When zircon-type LuO₄P in I4₁/amd is calculated with vdW-DF3-opt2, the compression modulus is 157 GPa. Experimentally, it has a bulk modulus of 169.3 GPa (Hill average of elastic constants measured by Brillouin scattering).

When Mn₃O₄ in I4₁/amd is calculated with rVV10, under hydrostatic pressure, the compression modulus is 123 GPa. In experiments on Mn3O4 (I41/amd), the bulk modulus is 137.4 GPa.

We ran revPBE on Mg2Si in Fm-3m and found that its compression modulus is 52 GPa. Experimentally, it has a bulk modulus of 55 GPa (Voigt average from measured stiffnesses).

We ran r2SCAN+D3 on ZrSiO4 in I41/amd and found that its compression modulus is 230 GPa. Experiment gives it a bulk modulus of 224.5 GPa (single crystal, isothermal).

When B2 AlRu is calculated with HSE06+D3, the compression modulus is 248 GPa. Experimentally, AlRu (Pm-3m) has a bulk modulus of 208 GPa (polycrystal, experimental column of Table 8).

When clinopyroxene CaFeO₆Si₂ is calculated with LAK, the compression modulus is 122 GPa. Measurements on CaFeO6Si2 (C2/c) find a bulk modulus of 119 GPa (hedenbergite, K' assumed 4, DAC powder XRD).

We ran rVV10 on rock-salt AgCl in Fm3̄m and found that its compression modulus is 51 GPa. Experimentally, it has a bulk modulus of 44.5 GPa (single crystal, 260 K, from single-crystal elastic constants).

We ran PBE+D3 on ClOTi in Pmmn and found that its compression modulus is 42 GPa. When it is measured, the bulk modulus is 31 GPa (orthorhombic layered oxyhalide, ambient-pressure phase, 300 K, synchrotron x-ray powder diffraction).

When Al₂Co₃O₁₂Si₃ garnet is calculated with vdW-DF-cx, the compression modulus is 179 GPa.

We ran HSE06 on AlC₂Ti₃ in P6₃/mmc and found that its compression modulus is 177 GPa. As measured, it has a bulk modulus of 165 GPa (295 K).

We ran AM05 on ferroelectric NNaO₂ and found that its compression modulus is 22 GPa. In experiments on it, the bulk modulus is 21.9 GPa (single crystal, X-ray diffraction in a diamond anvil cell).

We ran revPBE on layered CoLiO₂ in R3̄m and found that its compression modulus is 138 GPa. In the lab, it shows a bulk modulus of 149 GPa (powder, high-pressure X-ray diffraction).